## scheelite-type LuO4V in I41/a, No. 88, pressure: 5 GPa
HSE12s results
remark: without LO-TO splitting
highest zone-center phonon: 917 cm⁻¹
observed: LuO4V (I41/a) at ambient pressure: highest zone-centre phonon = 830 cm⁻¹ (Raman)

## ordered Ti0.5Hf0.5Ga0.5Al0.5 in Pmmm, No. 47
PBEsol results
volume: 16.7 Å³ per atom

## B2CSe in I-42d, No. 122
MACE-MPA-0 (machine-learned potential) results
elastic constant C44: 169.9 GPa
Poisson's ratio (Hill average): 0.244
longitudinal speed of sound in a polycrystal: 8.977 km/s
transverse speed of sound in a polycrystal: 5.226 km/s
elastic Debye temperature: 794.9 K

## C54 Ge2Ti in Fddd, No. 70, -1.5% [001] uniaxial strain, lateral dimensions fixed
LDA results
lowest optical phonon at the zone centre (negative if imaginary): 94.12 cm⁻¹

## ordered Ca3Al1.5Ga0.5As4 in P1, No. 1
r²SCAN results
mean electronic relative permittivity: 8.753
long-wavelength refractive index (mean over directions): 2.959

## Sr3SbBr3 in Pm-3m
SG4 results
formation energy: -1.76 eV per atom

## AlGaS2Se in Cm, No. 8, biaxially strained by -0.5% in the (100) plane
PBEsol results
energy relative to the unstrained cell: 0.386 meV/atom
mean in-plane stress, positive in tension: -0.450 GPa

## GeIn4SSb2 in I-42m, No. 121
PET-MAD-S 1.6+D3(BJ) (machine-learned potential) results
formation energy: -0.23 eV per atom

## Al4N2PSb in Cm, No. 8
r²SCAN results
formation energy: -0.49 eV per atom

## tetragonal HfO3Sr, biaxially strained by +0.75% in the (110) plane
PBEsol results
volume: 13.7 Å³ per atom

## C4Nb2TaW in Pmm2, No. 25, in the unit cell of TaWMo2C4
HSE06 results
theoretical band gap: 0.00 eV

## LaTiAs2 in R-3m
MACE-MPA-0 (machine-learned potential) results
volume: 22.6 Å³ per atom

## Ta4Co3 in P6/mmm
PET-OMat-S (machine-learned potential) results
formation energy: -0.17 eV per atom

## ordered KMg0.5Cd0.5Bi in P-4m2, No. 115
PBEsol results
shear modulus (Hill average): 12.21 GPa
Young's modulus (Hill average): 30.78 GPa
elastic constant C11: 48.42 GPa
elastic constant C12: 9.51 GPa
elastic constant C13: 12.24 GPa
elastic constant C33: 31.11 GPa

## Ga2Ru in Fddd, No. 70
MS2 results
volume: 13.8 Å³ per atom

## chalcopyrite CuGaS2
PBEsol results
bulk modulus: 87 GPa
observed: bulk modulus = 96 GPa (gallite, isothermal, static compression)